First-principles data

According to DFT-LDA, Ba1 Rh2 Sb2 (I4/mmm) (remark: without LO-TO splitting) has a highest zone-center phonon of 216 cm-1. According to DFT (PBEsol), Ge1 Hf1 O8 Ti2 (Cmmm) has a formation energy of -2.89 eV/atom. According to DFT (PBEsol), ordered HfTa₀.₅Nb₀.₅C₂ (Cmmm) has a density of states within about 0.2 eV of the Fermi level of 0.281 states/eV per atom, a shear modulus (Hill average) of 215.3 GPa, a Young's modulus (Hill average) of 517.8 GPa, a Poisson's ratio (Hill average) of 0.203, a longitudinal speed of sound in a polycrystal of 6.875 km/s and a transverse speed of sound in a polycrystal of 4.198 km/s. At the r2SCAN meta-GGA level, CaRuZn2 (P4/mmm) shows a formation energy of -0.09 eV/atom. At the r2SCAN0 level, H4 Lu2 S2 Sr1 (I4/mmm) (under uniaxial strain of -0.5% in the [100] direction) shows a calculated smallest direct gap of 3.666 eV. According to AM05+U+SOC, Ga3 Gd1 O6 (R3) has a largest spin moment on one atom of 6.823 μB and a largest orbital moment on one atom, in size of 0.009 μB. According to SCAN+rVV10, Cu1 Pt1 Ti1 W1 (Pmmm) has a volume of 14.1 Å³/atom. According to PET-OMAD-S+D3(BJ) (machine-learned potential), Ba1 Cl6 Rb1 Sb1 (P312) (remark: doubtful: it relaxed to a cell whose proportions differ from the given one's by over 8%) has an elastic constant C44 of 4.27 GPa, a Poisson's ratio (Hill average) of 0.382, a longitudinal speed of sound in a polycrystal of 2.615 km/s, a transverse speed of sound in a polycrystal of 1.142 km/s and an elastic Debye temperature of 118.8 K. At the HISS level, As1 Nb1 Zr1 (I4/mmm) (biaxial ε∥ = +1.6%, (001) plane) shows a volume of 18.5 Å³/atom. According to DFT (PBEsol), Be1 O1 (I4/m) has an energy relative to the zinc blende structure of 96.04 meV/atom. At the Buckingham (force field) level, brookite TiO₂ (under uniaxial strain of +0.8% in the [001] direction) shows a volume of 10.6 Å³/atom. In the lab, unstrained TiO2 (Pbca) shows a volume of 10.72 Å³/atom (diffraction). According to DFT (PBEsol), Mg1 P1 Rb1 (P4/nmm) (remark: without LO-TO splitting) has a highest zone-center phonon of 334 cm-1. According to HISS, Al1 Ti1 (Cm) has a calculated band gap of 0.00 eV. Measurements on Al1 Ti1 (P4/mmm) find a band gap of 0 eV (metallic, no gap). At the rVV10 level, Hf1 Pt2 Se8 Sn1 (P2/m) (+2.4% uniaxial deformation along [100], cell otherwise fixed) shows an energy relative to the unstrained cell of 4.449 meV/atom and a uniaxial stress, positive in tension of 2.387 GPa. According to DFT-LDA, Ge1 Pb6 Sn5 (P3m1) has a density of states within about 0.4 eV of the Fermi level of 0.287 states/eV per atom. According to HSE06 hybrid DFT, ordered GaAs₀.₂Sb₀.₈ (Imm2) has a calculated smallest direct gap of 0.650 eV. Experimentally, GaAs0.2Sb0.8 (alloy, F-43m) has a band gap of 0.68 eV (polycrystal, 300 K, optical).